Computed values

[r2SCAN] B2Co3Lu (P6/mmm): spin moment per Co atom = 0.57 μB
[HSEsol] Ba2CoWO6 (Fm-3m): spin moment per Co atom = 2.65 μB; vs experimental value: ordered moment 2 μB (cubic double perovskite, rock-salt ordered, powder, for Co, 2 K, neutron diffraction)
[HSE06] inverse spinel CoGa2O4 (Imma): spin moment per Co atom = 2.60 μB
[vdW-DF3-opt2] spinel CoCr2O4 (Fd-3m): spin moment per Co atom = 2.19 μB, spin moment per Cr atom = 2.28 μB
[HSE06] hcp Co (P6_3/mmc): spin moment per Co atom = 2.25 μB; vs experimental value: ordered moment 1.72 μB (for Co, 0 K, neutron diffraction)
[r2SCAN+rVV10] Heusler Co2MnSi (Fm-3m): spin moment per Co atom = 1.09 μB, spin moment per Mn atom = 3.06 μB; vs experimental value: ordered moment 0.75 μB (Heusler, for Co), ordered moment 3.6 μB (L21, for Mn)
[r2SCAN] B20 CoSi: spin moment per Co atom = 0.00 μB
[revPBE+D3] cattierite (CoS2): spin moment per Co atom = 0.84 μB; vs experimental value: ordered moment 0.85 μB (for Co, neutron diffraction)
[r2SCANh] Co2Al5 (P63/mmc): spin moment per Co atom = 0.00 μB
[r2SCANh] linnaeite (Co3S4): spin moment per Co atom = 2.33 μB
[r2SCAN+D3] Br2Co (P-3m1) (remark: D3 may have made this false): spin moment per Co atom = 2.58 μB; vs experimental value: ordered moment 2.86 μB (for Co, 4.2 K)
[BEEF-vdW] brownmillerite-type Co2O5Sr2 (Ima2): spin moment per Co atom = 2.51 μB, spin moment per O atom = 0.35 μB; vs experimental value: ordered moment 3.12 μB (for Co, give or take 0.13, the larger of two, on the octahedral site, at 10 K, by neutron diffraction, on a powder)